DFT results

Formula; Symmetry; Case; Theory; Remark; Result; experiment
FeSe; Cmme; -1.2% biaxial strain parallel to (001); rev-vdW-DF2; -; "maximum first-shell bond length around selenium 2.329 Å; perpendicular strain ε⊥ along the (001) normal 1.057 %"; -
NbS2; P63/mmc; -; r²SCAN+rVV10; without LO-TO splitting; highest phonon wavenumber at q = 0 (without LO–TO splitting) 405 cm⁻¹; NbS2 (3-layer polytype, R3m): highest zone-centre phonon 450 cm⁻¹ (Raman spectroscopy)
antifluorite Mg2Ge; -; -; GLLB-SC; -; computed energy band gap 0.51 eV; band gap 0.74 eV (extrapolated to 0 K)
NbGe2; Cmcm; -; PET-OMAD-S (machine-learned potential); -; wavenumber of the lowest-lying optical phonon at the Brillouin zone centre (negative if imaginary) 66.63 cm⁻¹; -
Pt2CoPdGe2Si2; Pm; -; MACE-MPA-0 (machine-learned potential); -; "Voigt–Reuss–Hill shear modulus 59.93 GPa; modulus of elasticity (Hill average) 159.9 GPa"; -
Cr2WMoN4; P-3m1; ordered P3m1 structure with 18% unlike-atom pairs; GGA-PBE; -; "ρ 9.964 g/cm^3; mean nearest-neighbour distance 2.075 Å"; -
SnSi5; Imm2; pressurized to 1.5 GPa; BLYP; -; me* 0.28 m_e; -
Pt3Au5; P4mm; -; DFT-LDA; doubtful: it includes the strain energy of another functional's geometry; E_f 0.08 eV/atom; -
SrCa6Cd; P4/mmm; -1.6% biaxial strain parallel to (001); GGA-PBEsol; -; volume 37.2 Å³/atom; -
SnSiGe2; Cm; -; r²SCAN; -; E_f 0.09 eV/atom; -
HfSiC2; P6_3mc; pressurized to 2.5 GPa; WC; -; computed minimum direct band gap 1.027 eV; -
wurtzite BeS; -; -; GGA-PBE; -; E_f -1.07 eV/atom; BeS (F-43m): formation enthalpy -56.1 kcal/mol (298 K)
Al2Nb; P6/mmm; in the unit cell of Al2Mo; GGA-PBEsol; without LO-TO splitting; highest phonon wavenumber at q = 0 (without LO–TO splitting) 424 cm⁻¹; -
Zr3Si3N8; R-3m; -; GGA-PBE; -; "ρ 5.036 g/cm^3; mean nearest-neighbour distance 1.987 Å; a-axis length 5.928 Å; c lattice constant 15.28 Å; mean distance d_avg of the 6 nearest atoms from the Si site 1.968 Å"; -
Ga2In2AsSb3; Pm; -; MACE-MPA-0 (machine-learned potential); -; E_f -0.14 eV/atom; -
AuCuCd2Si2; F222; -; GGA-PBEsol; -; near-Fermi-level density of states (DOS, window half-width ≈ 0.2 eV) 0.352 states/eV per atom; -
SnSiO4; C222_1; -; GGA-PBE; -; me* 0.58 m_e; -
KCo2In9; P6/mmm; -1.5% biaxial strain parallel to (10-10); AM05; -; near-Fermi-level density of states (DOS, window half-width ≈ 0.4 eV) 0.328 states/eV per atom; -
Sc3AlN; Pm-3m; -; MACE-MPA-0 (machine-learned potential); -; "Voigt–Reuss–Hill shear modulus 79.81 GPa; modulus of elasticity (Hill average) 191.0 GPa; second-order elastic constant C11 190.2 GPa; second-order elastic constant C12 62.18 GPa; second-order elastic constant C44 92.51 GPa; Poisson's ratio (Voigt–Reuss–Hill average) 0.196"; Young's modulus 249 GPa (cubic)
MnFeNi; I4mm; -; GGA-PBE; -; "a-axis length 2.501 Å; c lattice constant 10.77 Å; ρ 8.356 g/cm^3; mean nearest-neighbour distance 2.501 Å"; -
Sn3P2; Pn-3m; -; HSE; -; computed energy band gap 0.00 eV; -
rock-salt LaP; -; +3% biaxial strain parallel to (001); PBE+D3(BJ); -; wavenumber of the lowest-lying optical phonon at the Brillouin zone centre (negative if imaginary) 133.1 cm⁻¹; -
antifluorite Be2Si; -; -1% biaxial strain parallel to (001); DFT-LDA; -; "near-Fermi-level density of states (DOS, window half-width ≈ 0.2 eV) 0.130 states/eV per atom; total energy per atom referenced to zero strain 0.966 meV atom⁻¹; mean biaxial stress (tension positive) -1.324 GPa"; -
Hf3Mo3CN5; P2/m; -; GGA-PBEsol; -; volume 10.8 Å³/atom; -
Re2S2SeTe; P3m1; -; HSE; -; largest atomic spin magnetic moment 0.737 μ_B; -
GeSi11; Pmm2; -; DFT-LDA; -; volume 20.0 Å³/atom; -
CrNiAs2Se6; C2; pressurized to 8 GPa; GGA-PBE; -; "near-Fermi-level density of states (DOS, window half-width ≈ 0.2 eV) 0.285 states/eV per atom; spin polarization ratio near the Fermi energy -0.13 %; largest atomic spin magnetic moment 2.290 μ_B"; -
WTiO4; Cmmm; [100]–[010] shear strain: +3.6%; PET-OMAD-S (machine-learned potential); -; "total energy per atom referenced to zero strain 1.565 meV atom⁻¹; shear stress component 1.440 GPa"; -
In2AsAlN4; Pm; -; PET-OMat-S (machine-learned potential); -; "Voigt–Reuss–Hill shear modulus 40.34 GPa; modulus of elasticity (Hill average) 107.7 GPa; Poisson's ratio (Voigt–Reuss–Hill average) 0.335; polycrystalline P-wave velocity 5.428 km s⁻¹; speed of sound (shear waves, polycrystal) 2.704 km s⁻¹; Debye temperature ΘD from the average sound velocity 369.7 K"; -
ScIn4Al3N8; Pm; -; DFT-LDA; doubtful: it includes the strain energy of another functional's geometry; E_f -1.09 eV/atom; -
AgCNS; P6_3mc; -; GGA-PBE; without LO-TO splitting; highest phonon wavenumber at q = 0 (without LO–TO splitting) 2165 cm⁻¹; AgCNS (C2/c): highest zone-centre phonon 2150 cm⁻¹ (powder, Raman)
SnGeSi4; P3m1; +1.5% axial strain along [1-100] at fixed cross-section; GGA-PBE; -; wavenumber of the lowest-lying optical phonon at the Brillouin zone centre (negative if imaginary) 59.32 cm⁻¹; -